Simulation summary

C15 HfCo2 in Fd-3m | HSEsol | formation energy -0.16 eV/atom [experimental value: formation enthalpy -118 kJ/mol (by direct synthesis calorimetry)]
CaC2-type barium carbide | revTPSS | atomic volume 23.0 Å³/atom
Hg3Tl2S4 in C2/c, lattice parameters and atomic positions from r2SCAN+rVV10 | G₀W₀@HSE06 | theoretical smallest valence-to-conduction band separation at the same k-point 2.72 eV
Co2Na7O6 in C2/c, r2SCAN-optimized structure | mTASK | theoretical E_g 0.00 eV
α-cerium dicarbide | MS2 (remark: in its own antiferromagnetic order) | net spin moment 0.00 Bohr magnetons per atom
Pt in Fm-3m | revPBE | elastic stiffness constant C33 290 GPa | elastic stiffness constant C44 53.9 GPa | elastic stiffness constant C66 53.9 GPa [experimental value: C44 76.5 GPa (single crystal, 300 K)]
cotunnite-type SrH2 in Pnma | SCAN | cell parameter a 6.298 Å | unit-cell parameter b 3.813 Å | cell parameter along the c axis 7.267 Å [experimental value: a = 6.382, b = 3.874, c = 7.322 Å (powder X-ray diffraction, on the paper's own axes)]
cubic perovskite thallium manganese chloride | revPBE | local spin moment on Mn 4.35 Bohr magnetons [experimental value: TlMnCl3 (phase not stated): ordered moment 4.7 μB (for Mn, 77 K)]